Task: estimate the PBEsol result for Pd2Li3 [R-3m].
Answer: energy of formation -0.32 eV/atom

Task: estimate the r2SCAN result for TaIn3F6 [P-1].
Answer: energy of formation -2.48 eV/atom

Q: What does r2SCAN give for PdLiSb [F-43m]?
A: The energy of formation is -0.56 eV/atom.

Q: What does r2SCAN give for BaCs2F4 [I-42d]?
A: The net moment is 0.00 μB/atom.

Q: What does HSE06 give for MnS [P63/mmc]?
A: The calculated band gap is 2.29 eV.

Q: What does r2SCAN give for AlZrSc [P6_3/mmc]?
A: The net moment is 0.55 μB/atom.

Q: What does Boltzmann equation in r2SCAN give for bowieite (dirhodium trisulfide)?
A: The mean lattice thermal conductivity at 300 K by the Boltzmann equation in r2SCAN is 21.26 W/(m K).

Q: What does r2SCAN+rVV10 give for Na2PdCl5 [P-1]?
A: The energy of formation is -1.38 eV/atom.

Task: estimate the r2SCAN+rVV10 result for tetragonal BiLaOS2.
Answer: net moment 0.00 μB/atom

Task: estimate the r2SCAN+rVV10 result for thallium monofluoride [Pmmn].
Answer: density 8.68 g/cm³, energy above competing phases 19 meV/atom and cohesive energy 3.49 eV/atom
Experiment gives TlF (Pbcm) a density of 8.23 g/cm³ (277 K) and a cohesive energy of 582 kJ/mol (heats of formation).

Q: What does r2SCAN+rVV10 give for GaPSeS3 [P21/c]?
A: The density is 3.16 g/cm³ and the cohesive energy is 3.55 eV/atom.

Q: What does anisotropic Eliashberg theory in PBEsol give for Nb4TaHf [P-3m1]?
A: The superconducting temperature by anisotropic Eliashberg theory is 14.2 K.

Task: estimate the r2SCAN result for PdLi [R-3m].
Answer: phonon-limited resistivity at 300 K along the best direction in r2SCAN 2.30 μΩ cm, ratio of the highest to the lowest resistivity by direction in r2SCAN 4.45, phonon-limited resistivity at 77 K by Ziman's formula in r2SCAN 0.49 μΩ cm, rise of the phonon-limited resistivity with temperature at 300 K in r2SCAN 0.37 % per K, Drude lifetime of the electrons at 300 K in r2SCAN 40.7 fs and plasma energy in r2SCAN 6.22 eV

Q: What does r2SCAN give for lithium orthogermanate [Cmcm]?
A: The hole mass in the heaviest direction is 8.05 mₑ, the holes' distance to the next band at their edge is 0.03 eV, the electrons' least distance to the next band, among the states near their edge is 1.62 eV, the holes' least distance to the next band, among the states near their edge is 0.00 eV, the distance from the electrons' edge to the other spin's is 0.00 eV and the distance from the holes' edge to the other spin's is 0.00 eV.

Q: What does HSE06 give for PaCuCl6 [R3]?
A: The calculated least direct gap is 2.43 eV.

Task: estimate the r2SCAN result for Pb2B2O5 [P-1].
Answer: electronic permittivity 4.04, lowest optical vibration at Γ 33 cm⁻¹ and highest vibration at Γ, with the longitudinal shift 1421 cm⁻¹

Task: estimate the r2SCAN result for Rh3Sn2Ge [P-62m].
Answer: net moment 0.00 μB/atom

Task: estimate the r2SCAN+rVV10 result for LuNaKF5 [Ama2] (remark: without LO-TO splitting).
Answer: top optical phonon 489 cm-1

Task: estimate the r2SCAN result for chromium(III) carbodiimide [R-3c].
Answer: density 3.05 g/cm³, energy above competing phases 51 meV/atom and cohesive energy 5.59 eV/atom

Task: estimate the HSE06 result for AlAg2LaS4 [I-42m].
Answer: calculated band gap 1.25 eV

Q: What does PBEsol give for KAlSi2O6 [P21]?
A: The volume is 15.0 Å³/atom.
Experiment gives KAlSi2O6 (I41/a) a volume of 14.43 Å³/atom (diffraction).

Task: estimate the PBEsol result for Rh3YC [Pm-3m].
Answer: phonon-limited resistivity at 300 K 23.6 μΩ cm

Q: What does r2SCAN give for ordered NaBa0.75Sr0.25H3 [Pm] (remark: without LO-TO splitting)?
A: The top optical phonon is 1051 cm-1.

Task: estimate the r2SCAN result for ordered Hf0.5Ti0.5Ru [Fm-3m].
Answer: density 11.35 g/cm³, energy above competing phases 35 meV/atom, cohesive energy 6.73 eV/atom and states at Fermi level 0.16 per eV per atom